{"formula": "thortveitite-type In2Ge2O7", "sg": "C2/m", "xc": "PBE0@PBE", "computed lowest direct band-gap energy E_dir [eV]": 4.448, "lab value": "band gap = 4.43 eV"}
{"formula": "β-MgCl2", "case": "sheet, 3-layer stack", "xc": "LDA (VWN)", "computed lowest direct band-gap energy E_dir [eV]": 5.269, "lab value": "bulk MgCl2 (R-3m): band gap = 9.2 eV"}
{"formula": "Y2GaAlN4", "sg": "Cm", "case": "(010) surface, 7.0 Å film", "xc": "HSE06@PBE", "computed lowest direct band-gap energy E_dir [eV]": 2.581}
{"formula": "SnPtS4 (tin platinum sulfide)", "sg": "C2/m, #12", "case": "sheet, 3-layer stack", "xc": "HSE06 hybrid DFT", "computed lowest direct band-gap energy E_dir [eV]": 1.907}
{"formula": "CuPt-ordered InGaP2", "xc": "HSE06@PBE", "computed lowest direct band-gap energy E_dir [eV]": 1.235, "lab value": "band gap = 1.8 eV (CuPt-ordered, 298 K, spontaneously ordered sample, approximate value)"}
{"formula": "rock-salt PbTe", "sg": "Fm-3m", "case": "(001) surface, 9.7 Å film", "xc": "WC", "computed lowest direct band-gap energy E_dir [eV]": 0.714, "lab value": "bulk PbTe (rocksalt, Fm-3m): smallest direct gap = 0.32 eV (300 K)"}
{"formula": "antifluorite Li2Se", "sg": "Fm-3m", "case": "(111) surface, 17.4 Å film", "xc": "HSE06@PBE", "computed lowest direct band-gap energy E_dir [eV]": 4.016}
{"formula": "Pb2SSe", "sg": "R-3m", "case": "(11-20) surface, 8.5 Å film", "xc": "GGA-PBEsol", "computed lowest direct band-gap energy E_dir [eV]": 1.207, "lab value": "bulk PbS0.5Se0.5 (alloy, Fm-3m): band gap = 0.33 eV (300 K)"}
{"formula": "GaAlO3 (gallium aluminum oxide)", "sg": "R3c, #161", "xc": "HSE06@PBE", "computed lowest direct band-gap energy E_dir [eV]": 5.379, "lab value": "GaAlO3 (alloy, R-3c): band gap = 6.45 eV (film, XPS energy-loss onset)"}
{"formula": "Cd5Se2Te3", "sg": "Cm, #8", "xc": "HSE06 hybrid DFT", "computed lowest direct band-gap energy E_dir [eV]": 1.215}
{"formula": "zinc-blende SiGe", "sg": "F-43m", "case": "(110) surface, 4.0 Å film, hydrogen-capped", "xc": "HSE06 hybrid DFT", "computed lowest direct band-gap energy E_dir [eV]": 2.905}
{"formula": "MgGeO3", "sg": "C2/m, #12", "xc": "HSE06 hybrid DFT", "computed lowest direct band-gap energy E_dir [eV]": 4.548, "lab value": "MgGeO3 (Pbca): optical gap = 5.68 eV (polycrystal, 295 K, diffuse reflectance)"}